Calculated properties

Task: estimate the DFT (LDA) result for MoReS4 (Cm).
Answer: volume 17 Å3/atom

Task: estimate the MACE-MPA-0 (machine-learned potential) result for AlNbO<sub>4</sub>(010) surface (Cmmm) (film 6.6 angstroms in thickness).
Answer: surface energy γ 0.3 J/m^2

Q: What does PBE+D3(BJ) give for VSnSe<sub>4</sub> (P2/m)?
A: The average DOS within approximately ±0.2 eV of the Fermi level is 0.558 states/eV per atom, the spin polarization P close to the Fermi level is 48.10 % and the maximum spin magnetic moment on a single atom is 0.931 Bohr magnetons.

Q: What does rev-vdW-DF2 give for a (110)-oriented slab of Cs<sub>2</sub>WCl<sub>6</sub> (approximately 7 Å thick)?
A: The average DOS within approximately ±0.2 eV of the Fermi level is 1.508 states/eV per atom.

Task: estimate the PW91 result for HfMoN<sub>2</sub> (P-6m2).
Answer: calculated band gap E<sub>g</sub> 0.0 eV

Q: What does PET-OMat-S (machine-learned potential) give for the (100) surface of CoPdGe2 (Pmn21) (10.2 Å film)?
A: The surface energy γ is 1.2 J/m^2.

Task: estimate the DFT-PBE result for Ti incorporated on the Nb sublattice in Ta<sub>2</sub>NbC<sub>3</sub> (C2/m) (substituted fraction x = 1/5).
Answer: average DOS within approximately ±0.4 eV of the Fermi level 0.332 states/eV per atom

Task: estimate the DFT-PBE result for a (10-10) film of GaSb (about 8 Å thick, with As for the outermost Sb).
Answer: ionization potential 5.1 eV

Task: estimate the DFT-PBE result for Pb incorporated on the Li sublattice (site 1 of 2) in Li<sub>2</sub>TaNbO<sub>6</sub> (R3) (substituted fraction x = 1/8).
Answer: average bond length at the dopant site (6 nearest neighbors) 2.528 Å and lattice volume change on a per-atom basis 13.81 %

Task: estimate the r2SCAN+D3(BJ)-ATM result for the (010) surface of InGa4AlN6 (Cm) (4.9 Å film).
Answer: ionization potential 5.9 eV

Task: estimate the DFT-PBEsol result for La<sub>2</sub>Sb(100) surface (I4/mmm) (film 4.6 angstroms in thickness).
Answer: mean distance to the closest neighbouring atom 3.183 Å, distance between the top and bottom atomic planes of the slab 3.156 Å and min. internuclear distance 3.150 Å

Task: estimate the PBE+D3(BJ) result for an ultrathin sheet of CrSiTe<sub>3</sub> (R-3) (2-layer stack).
Answer: ionization potential 4.9 eV

In experiments on undoped GeO2 (rutile, P42/mnm), the band gap is 4.68 eV (10 K, optical absorption).
Q: What does DFT-PBEsol give for a neutral vacancy on the O sublattice in argutite (GeO<sub>2</sub>) (simulation box of 24 atoms)?
A: The calculated max. energy gap near E<sub>F</sub> is 1.279 eV and the calculated occupied-unoccupied gap is 1.279 eV.

Task: estimate the DFT-PBEsol result for Pb<sub>6</sub>CdHgSe<sub>2</sub>Te<sub>6</sub> (Imm2).
Answer: average distance from Cd to its 4 nearest neighbors 2.888 Å

Task: estimate the PBE+D3(BJ) result for LaNbN<sub>2</sub>Cl<sub>2</sub> (R3m) (remark: doubtful).
Answer: m<sub>h</sub>* (harmonic average over directions) 3.210 m0

Measurements on bulk Cu3Sn (Cmcm) find a band gap of 0 eV (metallic, no gap).
Task: estimate the DFT-r2SCAN result for Cu<sub>3</sub>Sn(0001) surface (P6<sub>3</sub>/mmc) (film 8.5 angstroms in thickness).
Answer: calculated band gap E<sub>g</sub> 0.0 eV